Computed values

According to PBEsol, AgZnTe<sub>2</sub> [Aem2] has a density of 6.174 g/cm³, a mean distance to the nearest neighbour of 2.631 Å, a lattice constant a of 8.757 Å, a lattice constant b of 8.622 Å and a lattice constant c of 12.21 Å.
At the rVV10 level, C<sub>5</sub>H<sub>5</sub>BrClN [Pca2<sub>1</sub>] (at 1 GPa) shows a theoretical band gap of 2.62 eV.
Experiment gives BiTaO4 (phase not stated) a band gap of 2.7 eV. According to HSE06, BiTaO<sub>4</sub> [Cmc2<sub>1</sub>] has a theoretical band gap of 4.08 eV.
At the MACE-MPA-0 (machine-learned potential) level, Sn<sub>2</sub>Cr<sub>3</sub>S<sub>8</sub> [C2/m] shows a lowest optical phonon at the zone centre (negative if imaginary) of 63.01 cm⁻¹.
According to r2SCAN+rVV10, Zr2Pt2Te3Se5 [Pm] (+0.8% uniaxial strain along [010]) has a lattice constant a of 6.654 Å, a lattice constant b of 3.884 Å, a lattice constant c of 11.94 Å, a density of 7.265 g/cm³, a mean distance to the nearest neighbour of 2.659 Å and a shortest distance from Pt to its first shell of neighbours of 2.571 Å.
According to LDA, BaPdLiGa [R3m] (remark: doubtful: it includes the strain energy of another functional's geometry) has a formation energy of -0.50 eV per atom.
In the lab, unstrained AuAl2 (Fm-3m) shows a volume of 18.00 Å³/atom (diffraction). At the EAM (force field) level, purple plague (AuAl<sub>2</sub>) (-1% biaxial strain in the (111) plane) shows a volume of 20.2 Å³ per atom.
According to HSE06, Ir2CoNiAl4 [P4mm] has a density of states within about 0.2 eV of the Fermi level of 0.161 states/eV per atom, a spin polarisation near the Fermi level of -4.61 %, a shear modulus (Hill average) of 130.2 GPa, a Young's modulus (Hill average) of 321.6 GPa, an elastic constant C11 of 371.4 GPa and an elastic constant C12 of 123.0 GPa.